Calculated properties

[PBEsol+SOC] UGeSe (I4/mmm), +1.5% uniaxial deformation along [001] (remark: doubtful): magnetic moment = 0.4 μB per atom
[hybrid DFT (HSE06)] BaSr2MgBi2O (I4mm): density = 5.654 g/cm³, mean distance to the nearest neighbour = 2.739 Å, lattice constant a = 4.922 Å, lattice constant c = 18.69 Å, mean distance from the Bi site to its first shell of neighbours = 3.640 Å
[PET-MAD-S 1.6 (machine-learned potential)] Hf3ZrN4 (Pm-3m): bulk modulus = 225 GPa
[DFT (LDA)] Kr (Fm-3m), pressurized to 3 GPa: volume = 31 Å³ per atom
[DFT (PBEsol)] K2CuAgHf2S6 (Amm2): volume = 21 Å³ per atom
[DFT (LDA)] HfZrPtTe6 (Cm) (remark: doubtful: it includes the strain energy of another functional's geometry): formation energy = -0.6 eV per atom
[r2SCAN+rVV10] Ge4H8N2S2 (C2/c): hole mass (harmonic mean over directions) = 2.577 m_e
[PET-OMat-S (machine-learned potential)] MnIrCoSn (F-43m) (remark: without LO-TO splitting): highest zone-center phonon = 211 cm⁻¹
[DFT (PBEsol)] CaAuIn (Pnma), pressurized to 2 GPa: volume = 23 Å³ per atom; vs measured: CaAuIn (Pnma) at ambient pressure: volume = 23.72 Å³/atom (diffraction)
[HSE06+D3] Bi2Si3O9 (P63/m): lattice constant a = 6.834 Å, lattice constant c = 9.512 Å, density = 5.579 g/cm³, mean distance to the nearest neighbour = 1.690 Å
[hybrid DFT (HSE06)] Au5Al (P4/mmm), (001)-plane biaxial strain: -0.8% (remark: doubtful: it relaxed to a cell whose proportions differ from the given one's by over 8%): volume = 17 Å³ per atom
[DFT (r2SCAN)] In2Al2NAs3 (Amm2), under +2.25% shear between [100] and [001] (remark: doubtful: the average over energy may be far from the value at the Fermi level itself, and can even change the other way): density of states within about 0.2 eV of the Fermi level = 0.099 states/eV per atom
[hybrid DFT (HSE06)] PdZn (Pmmn): transverse speed of sound in a polycrystal = 1.542 km/s, elastic Debye temperature = 212.6 K
[DFT (r2SCAN)] PbSn2ZnSe4 (Pmm2): volume = 27 Å³ per atom
[PBEsol0] zinc blende Si0.5Ge0.5 (F-43m), -2.4% uniaxial deformation along [001]: calculated band gap = 1.3 eV; vs measured: Si0.5Ge0.5 (alloy, amorphous): optical gap = 1.45 eV (film, hydrogenated a-Si,Ge:H, about 50 at.% Ge, glow discharge, Tauc plot)
[rVV10] C22H18B2 (P21/c): volume = 9 Å³ per atom; vs measured: volume = 9.31 Å³/atom (108 K, diffraction)
[DFT (PBEsol)] Ti2Mn2Ir2GaSi (C222), spins up-up-down: calculated band gap = 0.0 eV
[hybrid DFT (HSE06)] NaBe2Zn2P3 (R-3m), R-3m ordering, 100% unlike pairs: calculated band gap = 0.8 eV
[DFT (r2SCAN)] Ag3AlF8 (C222): volume = 15 Å³ per atom
[hybrid DFT (HSE06)] Sr2HfTiO6 (P4/mmm), at 2.5 GPa: onset of strong absorption (10 per μm) = 4.794 eV, reflectance at 589 nm = 12.14 %, refractive index at 589 nm = 2.070, extinction coefficient at 589 nm = 0.000, refractive index at 193 nm = 1.927, extinction coefficient at 193 nm = 0.704
[SevenNet-l3i5+D3(BJ) (machine-learned potential)] Hf2ZrSnS8 (P1), Cm order: volume = 22 Å³ per atom
[DFT (r2SCAN)] CaIn2BaCl6 (R3): volume = 34 Å³ per atom
[PET-OMat-S (machine-learned potential)] Y3Au2Pd3 (P-62m): elastic constant C44 = 36.69 GPa, Poisson's ratio (Hill average) = 0.375, longitudinal speed of sound in a polycrystal = 3.661 km/s, transverse speed of sound in a polycrystal = 1.638 km/s, elastic Debye temperature = 198.2 K
[hybrid DFT (HSE06)] CaRu2BSi2 (P4/mmm) (remark: doubtful: it includes the strain energy of another functional's geometry): formation energy = -0.6 eV per atom
[DFT (r2SCAN)] ZrTeF2 (Pmmn), with the lattice vectors of ThTeF2: onset of strong absorption (10 per μm) = 1.383 eV, reflectance at 589 nm = 43.96 %, refractive index at 589 nm = 3.501, extinction coefficient at 589 nm = 2.175, refractive index at 193 nm = 1.710, extinction coefficient at 193 nm = 0.895
[DFT (r2SCAN)] Cd7ZnS6Se2 (P3m1): volume = 26 Å³ per atom
[DFT (r2SCAN)] CoNi2 (C2/m) (remark: doubtful: it includes the strain energy of another functional's geometry): formation energy = 0.0 eV per atom
[PET-OMat-S (machine-learned potential)] Rb4AuI2Cl (Imma): transverse speed of sound in a polycrystal = 1.170 km/s, elastic Debye temperature = 107.4 K
[hybrid DFT (HSE06)] Rb2TeAt6 (I4/m): electron effective mass = 0.35 electron masses
[PBEsol+SOC] CrNi2Al (Fm-3m): density of states within about 0.2 eV of the Fermi level = 0.886 states/eV per atom, largest spin moment on one atom = 2.527 μB, largest orbital moment on one atom, in size = 0.018 μB
[DFT (PBEsol)] Ag2LiSbS4 (I-42m): electron effective mass = 0.14 electron masses
[DFT (PBEsol)] Li2RaGeSe4 (I-42m), -0.8% uniaxial deformation along [100]: hole mass (harmonic mean over directions) = 0.758 m_e, energy relative to the unstrained cell = 0.242 meV/atom, uniaxial stress, positive in tension = -0.354 GPa